Simulation summary

Sc3InS6 in R3
functional: HISS
calculated widest DOS gap near the Fermi level E$_{F}$: 2.883 eV
calculated highest occupied to lowest unoccupied eigenvalue gap: 2.883 eV

K$_{2}$TiBr$_{4}$I$_{2}$ in C2/m, $\mathrm{Zr_{Ti}}$, 1 out of 4
functional: SOGGA11-X
calculated widest DOS gap near the Fermi level E$_{F}$: 4.259 eV
calculated highest occupied to lowest unoccupied eigenvalue gap: 4.259 eV

K$_{2}$Pb$_{2}$AsSb in P3m1, $\mathrm{Ge_{Sb}}$, 1 out of 4
functional: HSE
calculated widest DOS gap near the Fermi level E$_{F}$: 0.582 eV
calculated highest occupied to lowest unoccupied eigenvalue gap: 0.000 eV

Mg$_{2}$ZnS$_{2}$Se in Cmc2$_{1}$, $\mathrm{Ga_{Zn}}$, 1 out of 8
functional: r²SCAN
calculated widest DOS gap near the Fermi level E$_{F}$: 2.507 eV
calculated highest occupied to lowest unoccupied eigenvalue gap: 0.190 eV

SnSb$_{2}$Te$_{4}$ in R$\bar{3}$m, substitutional vanadium impurity at the Sb site, 1 out of 8
functional: HSE
calculated widest DOS gap near the Fermi level E$_{F}$: 0.433 eV
calculated highest occupied to lowest unoccupied eigenvalue gap: 0.000 eV
largest on-site spin moment: 2.715 μB

Li4Ca2MgSi2N6 in C2/m, As substituting for N (7-fold site), 16.7% As
functional: DD-r²SCANH
calculated widest DOS gap near the Fermi level E$_{F}$: 4.125 eV
calculated highest occupied to lowest unoccupied eigenvalue gap: 4.125 eV

Mg3CdO4 in Cmmm, N substituting for O (next to 1 Cd and 5 Mg), 1 in 16
functional: DFT-LDA
remark: doubtful
calculated widest DOS gap near the Fermi level E$_{F}$: 1.654 eV

Mg7ZnO8 in Cm, neutral Mg vacancy (site 6 of 7), 32-atom cell
functional: DFT-LDA
calculated widest DOS gap near the Fermi level E$_{F}$: 2.282 eV
calculated highest occupied to lowest unoccupied eigenvalue gap: 0.163 eV

N$_{2}$H$_{3}$I$_{3}$ in P2$_{1}$/m, $\mathrm{Ge_{N}}$ (4-fold site), 1 out of 8
functional: DFT-LDA
calculated widest DOS gap near the Fermi level E$_{F}$: 0.613 eV
calculated highest occupied to lowest unoccupied eigenvalue gap: 0.000 eV

RbHg$_{2}$InTe$_{4}$ (rubidium mercury indium telluride) in I222, neutral $\mathrm{Rb_{i}}$, simulation box of 32 atoms
functional: HSE
calculated widest DOS gap near the Fermi level E$_{F}$: 1.780 eV
calculated highest occupied to lowest unoccupied eigenvalue gap: 0.000 eV

Cd2P3I in C2/c
functional: BEEF-vdW
calculated widest DOS gap near the Fermi level E$_{F}$: 1.052 eV
calculated highest occupied to lowest unoccupied eigenvalue gap: 1.052 eV
expt.: band gap = 1.74 eV (powder)

rutile MgF$_{2}$
functional: HISS
calculated widest DOS gap near the Fermi level E$_{F}$: 10.72 eV
calculated highest occupied to lowest unoccupied eigenvalue gap: 10.72 eV
expt.: optical gap = 11.8 eV (single crystal, approximate one-photon absorption edge)

Zn$_{4}$P$_{6}$N$_{12}$Se in I$\bar{4}$3m
functional: DFT-LDA
calculated widest DOS gap near the Fermi level E$_{F}$: 4.313 eV
calculated highest occupied to lowest unoccupied eigenvalue gap: 4.313 eV

ilmenite-type ZnSnO$_{3}$ in R$\bar{3}$, $\mathrm{Pb_{Zn}}$, 1 out of 8
functional: optB88-vdW
calculated widest DOS gap near the Fermi level E$_{F}$: 0.988 eV
calculated highest occupied to lowest unoccupied eigenvalue gap: 0.988 eV
expt.: undoped ZnSnO3 (R-3): band gap = 3.7 eV (powder, optical absorption)

MnCr$_{2}$SnO$_{6}$ (manganese chromium tin oxide) in R3, $\mathrm{Ni_{Cr}}$ (site 2 of 2), 1 out of 8
functional: HSE
calculated widest DOS gap near the Fermi level E$_{F}$: 2.492 eV
calculated highest occupied to lowest unoccupied eigenvalue gap: 0.000 eV
total magnetization of the cell: 4 μB
largest on-site spin moment: 4.546 μB

CsLi$_{2}$YBr$_{6}$ (cesium lithium yttrium bromide) in P1
functional: DSH
calculated widest DOS gap near the Fermi level E$_{F}$: 7.564 eV
calculated highest occupied to lowest unoccupied eigenvalue gap: 7.564 eV